ordered In0.2Ga0.4Al0.4N [Cm]
functional: PBEsol
volume: 12 Å³ per atom

rock-salt NbC [Fm-3m], at p = 3 GPa
functional: PET-MAD-S 1.6 (machine-learned potential)
volume: 11 Å³ per atom
experimental value: NbC (Fm-3m) at ambient pressure: volume = 11.16 Å³/atom (diffraction)

Nb4RuAlC2 [P-3m1]
functional: r2SCAN
volume: 14 Å³ per atom

WFe [Cmmm], -2.4% isotropic strain within the (001) plane
functional: MACE-MPA-0 (machine-learned potential)
volume: 13 Å³ per atom

ZnIn2Se4 [Aem2]
functional: r2SCAN
volume: 27 Å³ per atom
experimental value: ZnIn2Se4 (I-4): volume = 26.60 Å³/atom (diffraction)

rock-salt HfN [Fm-3m], +2.25% biaxial strain in the (001) plane
functional: PBE
volume: 12 Å³ per atom
experimental value: unstrained HfN (Fm-3m): volume = 11.53 Å³/atom (diffraction)

Ag3In3Au2 [Pmm2], at p = 4 GPa
functional: PET-OMat-S (machine-learned potential)
volume: 19 Å³ per atom

Zr4V4W3Re [C2/m]
functional: PET-OMat-S (machine-learned potential)
volume: 18 Å³ per atom

Gd2Mo2O7 [Fd-3m]
functional: PBEsol
volume: 12 Å³ per atom

TaNb2CN2 [P-6m2]
functional: PBEsol
volume: 11 Å³ per atom

ordered Na0.75Li0.25Ge [Pnma]
functional: PET-OMat-S+D3(BJ) (machine-learned potential)
volume: 22 Å³ per atom

AlBNAs [R3m]
functional: PET-MAD-S 1.6 (machine-learned potential)
volume: 13 Å³ per atom